Calculated properties

TiO2 (titania) (space group Pmmn) by PBEsol (remark: doubtful) -> ΔHf -3.1 eV atom⁻¹; vs experimental value: TiO2 (phase not stated): formation enthalpy = -944.7 kJ/mol, or -3.264 eV/atom (298 K)
Sr2WO5 (space group C2/c), +2.4% biaxial strain in (001), no Poisson relaxation by DSH -> calculated band gap 5.0 eV; vs experimental value: unstrained Sr2WO5 (Pna21): band gap = 4.0 eV (powder, UV-vis diffuse reflectance)
Hg2ZnSe3 (space group P3m1), at a pressure of 4 GPa by PBEsol (remark: without LO-TO splitting) -> ω_max(Γ) 234 cm^-1
Sn2PbS2I2 (space group C2/m) by HSE06 -> volume 36 A^3/atom